Simulation summary

Q: What does PET-OMat-S+D3(BJ) (machine-learned potential) give for CsK₃H₄ in No. 139 (+1.6% (001) biaxial strain)?
A: The mean atomic volume is 25.3 Å^3/atom.

Q: What does DFT (PBEsol) give for In₅As₄Sb in No. 160?
A: The mean atomic volume is 29.4 Å^3/atom.

Task: estimate the r2SCAN meta-GGA result for B19 MoIr (uniaxially strained by -3% along [001]).
Answer: mean atomic volume 14.5 Å^3/atom
When unstrained MoIr (Pmma) is measured, the volume is 14.64 Å³/atom (diffraction).

Q: What does OFR2 give for Sn₃PbS₈ in No. 148?
A: The mean atomic volume is 25.8 Å^3/atom.

Q: What does HSE06 hybrid DFT give for zirconium germanate in No. 88 (-0.75% (001) biaxial strain)?
A: The mean atomic volume is 10.3 Å^3/atom.
As measured, unstrained ZrGeO4 (I41/a) has a volume of 10.41 Å³/atom (diffraction).

Task: estimate the DFT (PBEsol) result for Zr₂VSi₂ in No. 127.
Answer: mean atomic volume 16.6 Å^3/atom

Task: estimate the DFT (PBEsol) result for HfTaNbIr in F-43m.
Answer: mean atomic volume 16.9 Å^3/atom

Q: What does SevenNet-0 (machine-learned potential) give for CoAuP in No. 129?
A: The mean atomic volume is 13.9 Å^3/atom.

Task: estimate the DFT (PBEsol) result for MnAlPb in No. 107.
Answer: mean atomic volume 18.9 Å^3/atom

Q: What does PET-OMAD-S (machine-learned potential) give for HP3-silicon disulfide?
A: The mean atomic volume is 21.8 Å^3/atom.
As measured, it has a volume of 21.34 Å³/atom (diffraction).

Q: What does rSCAN give for VRuIrGa in F-43m?
A: The mean atomic volume is 13.6 Å^3/atom.

Q: What does r2SCAN meta-GGA give for AsTe2 in P-3m1?
A: The mean atomic volume is 28.0 Å^3/atom.

Task: estimate the LAK result for Ti₄GeC₂P in No. 187.
Answer: mean atomic volume 13.3 Å^3/atom

Task: estimate the TM result for Heusler MnNi₂Al.
Answer: mean atomic volume 11.7 Å^3/atom

Task: estimate the HSE06 hybrid DFT result for LiAg₂Si in No. 225.
Answer: mean atomic volume 15.3 Å^3/atom

Q: What does r2SCAN meta-GGA give for Li₂TaNbO₆ in No. 38 (+0.5% (001) biaxial strain)?
A: The mean atomic volume is 14.0 Å^3/atom.

Task: estimate the PET-OMat-S (machine-learned potential) result for Ag₂HgBr₂I₂ in No. 1 (+1.5% (010) biaxial strain).
Answer: mean atomic volume 37.7 Å^3/atom

Q: What does r2SCAN+D3(BJ)-ATM+SOC give for Rb₂MgSiS₄ in No. 121?
A: The mean atomic volume is 25.0 Å^3/atom.

Q: What does r2SCAN+D3(BJ) give for BaCaTe₂ in No. 123?
A: The mean atomic volume is 38.1 Å^3/atom.

Task: estimate the r2SCAN meta-GGA result for AsNO in No. 81.
Answer: mean atomic volume 15.0 Å^3/atom

Task: estimate the r2SCAN meta-GGA result for YRhPtAu in No. 47.
Answer: mean atomic volume 17.4 Å^3/atom

Task: estimate the Stillinger-Weber (force field) result for sphalerite-type cadmium telluride (uniaxially strained by -0.5% along [111]).
Answer: mean atomic volume 33.9 Å^3/atom
In experiments on unstrained CdTe (F-43m), the volume is 34.01 Å³/atom (diffraction).

Task: estimate the r2SCAN+D3(BJ)-ATM+SOC result for Mo₂WB₆ in No. 166.
Answer: mean atomic volume 8.7 Å^3/atom

Task: estimate the DFT (PBEsol) result for B19 TiPt (-1% (001) biaxial strain).
Answer: mean atomic volume 14.9 Å^3/atom
In the lab, unstrained TiPt (Pm-3m) shows a volume of 16.26 Å³/atom (diffraction).

Task: estimate the BEEF-vdW result for Ca₃Mg in No. 187.
Answer: mean atomic volume 38.5 Å^3/atom

Q: What does r2SCAN meta-GGA give for MgAuAl in No. 216?
A: The mean atomic volume is 19.8 Å^3/atom.

Task: estimate the DFT (PBEsol) result for Sr2AuBiO6 in C2/m (+0.8% biaxial strain in the (010) plane).
Answer: mean atomic volume 15.1 Å^3/atom

Task: estimate the vdW-DF3-opt1 result for Ta₂Nb₄C₃ in No. 164.
Answer: mean atomic volume 13.8 Å^3/atom

Q: What does r2SCAN meta-GGA give for GeSi4C in Cm?
A: The mean atomic volume is 16.8 Å^3/atom.

Task: estimate the DFT (PBEsol) result for high-pressure clinoenstatite (magnesium metasilicate) in No. 15 (at a pressure of 4 GPa).
Answer: mean atomic volume 9.8 Å^3/atom
As measured, MgSiO3 (Pbca) at ambient pressure has a volume of 10.39 Å³/atom (diffraction).

Task: estimate the HSE06 hybrid DFT result for KAgAsCl₆ in No. 5.
Answer: mean atomic volume 30.6 Å^3/atom

Q: What does DFT (PBEsol) give for LaHf₂Cd₃In₆ in No. 12?
A: The mean atomic volume is 22.3 Å^3/atom.